Simulation summary

We ran DFT (PBE) on a (110)-oriented surface of cubic mercury telluride (HgTe) (F-43m) (14.1-Å-thick slab) and found that its computed band gap is 0.3 eV. Experimentally, bulk HgTe (F-43m) has a band gap of 0 eV (a semimetal, at an unstated temperature).
When hexagonal beryllium (Be) (P63/mmc) is calculated with PBE+rVV10L, the average DOS within approximately ±0.4 eV of the Fermi level is 0.057 states/eV per atom.